Computed values

[r²SCAN] GdNaS2 in #12: cell volume per atom = 22.9 Å^3/atom; vs experimental value: GdNaS2 (R-3m): volume 23.16 Å³/atom (293 K, diffraction)
[PBE] L12 Pd3La in #221: cell volume per atom = 18.9 Å^3/atom; vs experimental value: volume 18.89 Å³/atom (diffraction)
[r²SCAN] PbBiVO5 in C2/m: cell volume per atom = 15.2 Å^3/atom
[r2SCAN+rVV10] RhAs3 in #204: cell volume per atom = 19.0 Å^3/atom; vs experimental value: volume 18.86 Å³/atom (diffraction)
[r²SCAN] ZnAl2Rh2O7 in P-1: cell volume per atom = 10.3 Å^3/atom
[r2SCAN+rVV10] TaHg2TlO6 in #148: cell volume per atom = 13.2 Å^3/atom
[r²SCAN] PtRh2Re in #51: cell volume per atom = 14.3 Å^3/atom
[r2SCAN+D4] GeTe in #166: cell volume per atom = 28.9 Å^3/atom; vs experimental value: GeTe (Fm-3m): volume 26.81 Å³/atom (diffraction)
[r²SCAN] Heusler MnPd2Ge: cell volume per atom = 14.8 Å^3/atom
[r²SCAN] GaLiSi2N4 in #6: cell volume per atom = 9.9 Å^3/atom
[r2SCAN+U] double perovskite MoMnBa2O6 in #225: cell volume per atom = 13.8 Å^3/atom; vs experimental value: volume 13.69 Å³/atom (diffraction)
[r²SCAN] TmSeO3Cl in #62: cell volume per atom = 17.8 Å^3/atom
[r²SCAN] La2ZnTiO6 in Fm-3m: cell volume per atom = 12.1 Å^3/atom; vs experimental value: La2ZnTiO6 (P21/c): volume 12.33 Å³/atom (diffraction)
[r²SCAN] ThOTe in P4/nmm: cell volume per atom = 24.4 Å^3/atom; vs experimental value: volume 21.47 Å³/atom (diffraction)
[r²SCAN] Sn2AlNb4Si in #140: cell volume per atom = 17.8 Å^3/atom
[r2SCAN+rVV10] PtSrBaK in #156: cell volume per atom = 48.5 Å^3/atom